Calculated properties

## Hf₃S₂SeTe₃, neutral sulfur vacancy (VS) in a sheet, 36-atom simulation cell
PBEsol results
remark: doubtful
cell spin magnetic moment: 0.466 Bohr magnetons
maximum site-projected spin moment: 0.026 Bohr magnetons

## In₃Au₃Sb (R3̄)
HSE06 results
density of states within about 0.4 eV of the Fermi energy: 0.335 states/eV per atom

## Pt₃Rh (I4/mmm), iron dopant on a rhodium site (FeRh), 1 out of 8
PBEsol results
substitution energy: -0.7 eV

## VWRu2Ni4Si10 (C2)
r²SCAN results
calculated density: 6.287 g cm⁻³
mean nearest-neighbor separation: 2.352 Å
lattice parameter a: 5.523 Å
b: 16.50 Å
unit-cell parameter c: 5.520 Å
conventional-cell β: 90.62 deg

## Pd₈SbSe₂(100) surface (C2/m), 7.0 Å thin film
HSE06 results
density of states within about 0.2 eV of the Fermi energy: 0.263 states/eV per atom

## SrPtAuSn2 (P4/nmm), (100) surface, 7.0 Å film
BLYP results
remark: doubtful: the cell's symmetry or starting geometry may have kept it from a lower structure
workfunction: 3.2 eV

## Pd₂Ta(001) surface (I4/mmm), 8.4 Å thin film
optPBE-vdW results
specific surface energy: 2.1 J/m2

## VHf₄C₅ (I4/mmm), neutral hafnium vacancy (Vac_Hf) (site 2 of 2), 50-atom simulation cell
mTASK results
density of states within about 0.4 eV of the Fermi energy: 0.253 states/eV per atom

## PtSn₂Se₆ (P3̄1m)
LDA results
remark: doubtful: it includes the strain energy of another functional's geometry
enthalpy of formation: -0.4 eV/atom

## Pt₄SSe₇ (P3m1), iodine dopant on a selenium site (ISe) (site 1 of 7), 1 out of 21
r2SCAN+D3(BJ) results
remark: doubtful
unit-cell parameter c: 21.11 Å

## TiZrHf₂N₄(112̄0) surface (P3m1), 4.6 Å thin film
r²SCAN results
mean nearest-neighbor separation: 2.054 Å
separation of the film's two opposite outermost atomic planes: 3.039 Å
minimum interatomic distance: 1.925 Å

## GaRh₂V (I4/mmm), neutral gallium-on-vanadium antisite (Ga_V), 32-atom simulation cell
PBEsol results
density of states within about 0.4 eV of the Fermi energy: 0.812 states/eV per atom
spin polarization around the Fermi energy: 4.20 %
cell spin magnetic moment: 0.449 Bohr magnetons
maximum site-projected spin moment: 0.241 Bohr magnetons

## NbTiHfN₃(112̄0) surface (P3m1), 6.2 Å thin film
HSE06 results
workfunction: 3.1 eV

## triiron tetraselenide (Fe₃Se₄) (R3̄), nickel dopant on an iron site (NiFe), 1 out of 12
BEEF-vdW results
density of states within about 0.4 eV of the Fermi energy: 0.670 states/eV per atom
spin polarization around the Fermi energy: -9.21 %
cell spin magnetic moment: 17.89 Bohr magnetons
maximum site-projected spin moment: 1.861 Bohr magnetons

## Sn₃Pd₂RhY₂La(010) surface (Amm2), 12.9 Å thin film
r²SCAN results
workfunction: 3.3 eV

## Zn₅Ag₄Pd (P4/mmm)
r2SCAN+SOC results
volume per atom: 15 A^3/atom

## calcium oxide (CaO), silver dopant on a calcium site (AgCa), 1 out of 27
vdW-DF-cx results
cell spin magnetic moment: 0.999 Bohr magnetons
maximum site-projected spin moment: 0.309 Bohr magnetons

## ScAu2Zn (Fm-3m), (110) surface, 6.9 Å film
HSE06 results
remark: doubtful
workfunction: 3.9 eV

## MoTiSTe₃ (P3m1), tantalum dopant on a titanium site (TaTi), 1 out of 4
HSE06 results
theoretical electronic gap between occupied and empty levels: 0.000 eV

## β-NaFeO2-type magnesium tin nitride
MS2 results
remark: doubtful: it includes the strain energy of another functional's geometry
enthalpy of formation: -0.5 eV/atom

## Cs2OsO2Cl4 (I4/mmm), (100) surface, 3.6 Å film
r2SCAN+rVV10 results
CBM depth below vacuum: 3.9 eV

## ZnCd₃S₂Te₂ (Pm), arsenic dopant on a sulfur site (AsS) (next to 4 Cd), 1 out of 8
LDA results
remark: doubtful: it includes the strain energy of another functional's geometry
substitution energy: 2.2 eV

## CdCaBaPAs (Cmc2₁)
BEEF-vdW results
remark: doubtful: it includes the strain energy of another functional's geometry
enthalpy of formation: -1.0 eV/atom

## PdZn5 (Cmmm), (010) surface, 17.3 Å film
PBEsol results
workfunction: 4.6 eV

## RhZr₂Mg(110) surface (P4mm), 6.8 Å thin film
PBEsol results
density of states within about 0.2 eV of the Fermi energy: 0.906 states/eV per atom

## Ba2PrSbO6 (R-3), (10-10) surface, 3.5 Å film
r²SCAN results
magnetic moment: 0.2 μ_B/atom

## WGaInO₆ (P4̄2₁m), zinc dopant on a gallium site (ZnGa), 1 out of 4
HSE06 results
remark: doubtful
cell spin magnetic moment: 0.000 Bohr magnetons
maximum site-projected spin moment: 0.001 Bohr magnetons

## EuAl2Ge2 (P-3m1)
PBEsol results
lattice parameter a: 4.208 Å
unit-cell parameter c: 6.969 Å
calculated density: 5.456 g cm⁻³
mean nearest-neighbor separation: 2.638 Å
minimum interatomic distance: 2.541 Å
measured: a = 4.214, c = 7.32 Å (293 K, diffraction)

## Zr3TaS8 (R-3m), sheet, 1 layer
BEEF-vdW results
workfunction: 5.5 eV

## Zn₂AgMg₅ (Fmmm)
r²SCAN results
density of states within about 0.4 eV of the Fermi energy: 0.301 states/eV per atom

## LiScSi2O6 (C2/c), (001) surface, 7.5 Å film
HISS results
theoretical electronic band gap: 5.1 eV

## Sn₂Pd₃S₂ (I2₁3), antimony dopant on a tin site (SbSn), 1 out of 8
GAM results
density of states within about 0.4 eV of the Fermi energy: 0.344 states/eV per atom